DFT results

CaY2ZrO6 [R3] / B1WC / theoretical band-gap energy: 6.07 eV
CaRuO4 [I41/amd] / SevenNet-l3i5 (machine-learned potential) / cell volume per atom: 15.6 Å^3/atom
CaCu5-type YCo5, +1% uniaxial strain along [11-20] / SevenNet-0 (machine-learned potential) / strain energy per atom: 0.466 meV/atom / uniaxial normal stress (compression negative): 1.071 GPa
K2InH5 [P4/mmm] / HSE06 / theoretical smallest direct gap: 2.486 eV / Hill-averaged shear modulus GH: 9.53 GPa / Young's modulus (Voigt–Reuss–Hill average): 24.13 GPa / C11: 32.96 GPa / C12: 1.54 GPa / C13: 9.25 GPa
MnSnS4 [P2/m], spins alternating (100) planes / rev-vdW-DF2 / density of states within about 0.4 eV of the Fermi energy: 0.275 states/eV per atom / largest on-site spin moment: 2.764 μB / ΔE vs. FM start: -5.06 meV per Mn atom
Pb2LiCuS2F2 [P-4m2], -3.6% biaxial strain in the (001) plane, other dimensions held / PBE0-1/3 / theoretical smallest direct gap: 3.607 eV
dimorphite (As4S3) [Pnma], +1% biaxial strain in the (001) plane / HSE06+D3 / theoretical band-gap energy: 3.00 eV
FeRh2Al4 [I4/mmm] / MACE-MPA-0 (machine-learned potential) / incompressibility: 155 GPa
In3GaAl3Sb7 [R3m] / r2SCAN / formation enthalpy: -0.23 eV/atom
Ru4Co3 [I4/mmm] / PET-OMat-S (machine-learned potential) / formation enthalpy: 0.16 eV/atom
ZrWN2 [P-6], -1% biaxial strain in the (0001) plane / r2SCAN / cell volume per atom: 11.6 Å^3/atom
Sc4ZrAg [P4/mmm], +2.4% biaxial strain in the (001) plane / HSE06 / cell volume per atom: 24.1 Å^3/atom
C6H4Br2S [P21/c] / LDA / theoretical band-gap energy: 2.69 eV
Cs2PbTe2 [Ibam], +2.4% biaxial strain in the (001) plane, other dimensions held / r2SCAN / theoretical smallest direct gap: 1.968 eV
HfTiPtS6 [Cm] / rVV10 / cell volume per atom: 20.7 Å^3/atom
Al3B4N4P3 [Imm2] / OFR2 (remark: doubtful) / density of states within about 0.4 eV of the Fermi energy: 0.135 states/eV per atom
K3TaSeTe3 [R3m], +1% uniaxial strain along [0001] / HSE06 / electron effective mass: 0.96 m_e
B2 VRu [Pm-3m] / vdW-DF-cx / cell volume per atom: 13.3 Å^3/atom; vs experiment: volume = 13.37 Å³/atom (diffraction)
NdSiO [C2/m] / PBEsol (remark: not the ground state) / largest on-site spin moment: 2.901 μB
CoRuAg14 [Cmmm] / PET-OMat-S (machine-learned potential) / cell volume per atom: 17.2 Å^3/atom
RhFe7 [Fm-3m] / r²SCAN-L / total magnetic moment per atom: 2.48 Bohr magnetons per atom
FeCo2Pt3 [Cm] / MACE-MPA-0 (machine-learned potential) (remark: doubtful) / formation enthalpy: -0.04 eV/atom
Ti3C2Si [P63/mmc], at 1.5 GPa / r2SCAN / change in cell volume: -0.756 %
Cs2TlCl5 [I4mm] / TM / cell volume per atom: 35.2 Å^3/atom; vs experiment: Cs2TlCl5 (Pnma): volume = 32.49 Å³/atom (diffraction)